First-principles data

vdW-DF3-opt2 gives KAsSe2 [Cc, monoclinic] a cell volume per atom of 30.0 Å³ per atom. Measurements on KAsSe2 (P1) find a volume of 30.79 Å³/atom (diffraction).
LAK predicts that Tl4Ta2S11 [P-1] has a cell volume per atom of 28.3 Å³ per atom. When it is measured, the volume is 25.74 Å³/atom (diffraction).
SCAN predicts that pyrope garnet Mg3Al2Si3O12 has a cell volume per atom of 9.3 Å³ per atom. In experiments on it, the volume is 9.40 Å³/atom (diffraction).
vdW-DF2 predicts that Zn4Si2O7(OH)2·H2O [Imm2] has a cell volume per atom of 12.4 Å³ per atom. In experiments on Zn4Si2O7(OH)2·H2O (Imm2), the volume is 11.46 Å³/atom (70 K, diffraction).
PBE+D3 gives rock salt UO a cell volume per atom of 14.0 Å³ per atom. As measured, UO (Fm-3m) has a volume of 14.89 Å³/atom (diffraction).
HSE06 gives ScSI [Pmmn] a cell volume per atom of 32.8 Å³ per atom.
r2SCANh gives spinel CdFe2O4 [Fd-3m] a cell volume per atom of 11.7 Å³ per atom.
HSE06+D3 predicts that spinel CuV2S4 has a cell volume per atom of 16.6 Å³ per atom.